First-principles data

CoTiSi (#186) by HSE → volume per atom 12.9 Å³/atom
ordered LaRuSi<sub>0.75</sub>Ge<sub>0.25</sub> (#107), external pressure of 1 GPa by r²SCAN (remark: without LO-TO splitting) → maximum zone-center phonon frequency (no LO-TO splitting) 356 cm-1
ScNaS<sub>2</sub>O<sub>8</sub> (#164) by r²SCAN (remark: doubtful) → m<sub>e</sub>* 1.32 m0
Cu2HgSnS4 (I-42m), -2.4% uniaxial strain along [100] by r²SCAN (remark: without LO-TO splitting) → maximum zone-center phonon frequency (no LO-TO splitting) 345 cm-1
KBrI<sub>2</sub> (#194) by G0W0+BSE → binding energy of the lowest zero-momentum exciton 1.802 eV
2H-silver aluminium oxide by r²SCAN → computed min. direct gap 2.998 eV
ordered CdGe<sub>0.5</sub>Si<sub>0.5</sub>N<sub>2</sub> (#82), same cell size and shape as Zn<sub>2</sub>GeSiN<sub>4</sub> by HSE → computed min. direct gap 3.687 eV
ordered Cd<sub>0.6</sub>Hg<sub>0.4</sub>S (#119) by HSE → computed min. direct gap 1.379 eV
ordered LiAgSe<sub>0.75</sub>S<sub>0.25</sub> (#8) by GGA-PBEsol → longitudinal wave speed c<sub>L</sub> in a polycrystal 3.521 km s⁻¹, shear sound speed (polycrystalline) 1.689 km s⁻¹, θ<sub>D</sub> from elastic constants 212.5 K
ScLuN<sub>2</sub> (#12) by GGA-PBEsol → volume per atom 12.1 Å³/atom
ZnPtTi<sub>4</sub> (#65), same cell size and shape as Hf<sub>4</sub>PtZn by r²SCAN+SOC → DOS near E<sub>F</sub> (about ±0.2 eV) 0.909 states/eV per atom
Al<sub>8</sub>Hg<sub>3</sub>Cu (#221) by HSE → computed band gap 0.00 eV
PbCdF<sub>6</sub> (#148), (0001) plane strained biaxially by +3%, remaining dimensions unchanged by r²SCAN → computed band gap 3.02 eV
MnCaBr<sub>6</sub> (#5) by rVV10 → volume per atom 30.1 Å³/atom
InGaMgSe<sub>2</sub>Te<sub>2</sub> (#5) by HSE → computed min. direct gap 1.955 eV
ordered ZnGe<sub>0.5</sub>Si<sub>0.5</sub>P<sub>2</sub> (#82) by GGA-PBEsol (remark: doubtful) → one-third of the trace of the high-frequency dielectric tensor 11.54, direction-averaged n(0) 3.398
cubic caesium silver bismuth bromide by GGA-PBEsol → computed min. direct gap 2.223 eV; vs observed: Cs2AgBiBr6 (Fm-3m): smallest direct gap = 2.5 eV (film, optical absorption)
AsSCl (#11) by rVV10 → volume per atom 23.7 Å³/atom
Sn<sub>4</sub>CuPd<sub>2</sub> (#166), [0001]–[1-100] shear strain: +5.4% by PET-OMAD-S (machine-learned potential) → elastic strain energy 6.669 meV/atom, shear component of the stress tensor 1.924 GPa
Ga<sub>2</sub>InNAs<sub>2</sub> (#44) by PET-OMAD-S (machine-learned potential) → θ<sub>D</sub> from elastic constants 315.1 K
ordered In<sub>0.5</sub>Al<sub>0.5</sub>BN<sub>2</sub> (#82) by GGA-PBEsol → volume per atom 8.8 Å³/atom
strontium thioaluminate (#97) by DFT-LDA → volume per atom 22.0 Å³/atom
Ag<sub>3</sub>Cu<sub>2</sub>Mg<sub>3</sub> (#189) by HSE → DOS near E<sub>F</sub> (about ±0.2 eV) 0.282 states/eV per atom
platinous sulfide (#84), (001) in-plane biaxial strain of +1.5% by GFN1-xTB (tight binding) → computed min. direct gap 0.431 eV; vs observed: unstrained PtS (P42/mmc): band gap = 1.4 eV (powder, diffuse reflectance)